First-principles data

ullmannite-type IrSbSe (space group P213) was studied in r2SCAN, where its volume equals 20.1 Å³/atom.
Within r2SCAN, monoclinic scandium rhodium germanide (Sc2Rh3Ge5) (space group C2/c) is found to have a volume of 16.9 Å³/atom.
tetragonal ThPd5Ag2 intermetallic (space group I4/mmm) was studied in r2SCAN, where its volume equals 17.2 Å³/atom.
Within r2SCAN, monoclinic sodium scandium sulfide (NaSc2S3) (space group C2/m) is found to have a volume of 18.7 Å³/atom.
Within r2SCAN+rVV10, rhombohedral calcium bismuth selenide (CaBi2Se4) (space group R-3m) is found to have a volume of 28.3 Å³/atom.
Sc4S3 (space group R-3m) was studied in r2SCAN, where its volume equals 19.0 Å³/atom.
orthorhombic NaPt5Be4 intermetallic (space group Pmmm) was studied in r2SCAN, where its volume equals 15.4 Å³/atom.
tetragonal Ta2Mn intermetallic (space group I4/mmm) was studied in r2SCAN, where its volume equals 15.5 Å³/atom.
Within r2SCAN+U, rhombohedral InCr(BO3)2 (space group R-3) is found to have a volume of 9.6 Å³/atom.
Lu2Se (space group P63/mmc) was studied in PBEsol, where its volume equals 24.7 Å³/atom.
orthorhombic sodium gallium oxide (NaGaO2) (space group Pna21) was studied in r2SCAN, where its volume equals 13.1 Å³/atom. When it is measured, the volume is 13.12 Å³/atom (diffraction).
Within r2SCAN, MgAg6In2 (space group P42/mnm) is found to have a volume of 18.4 Å³/atom.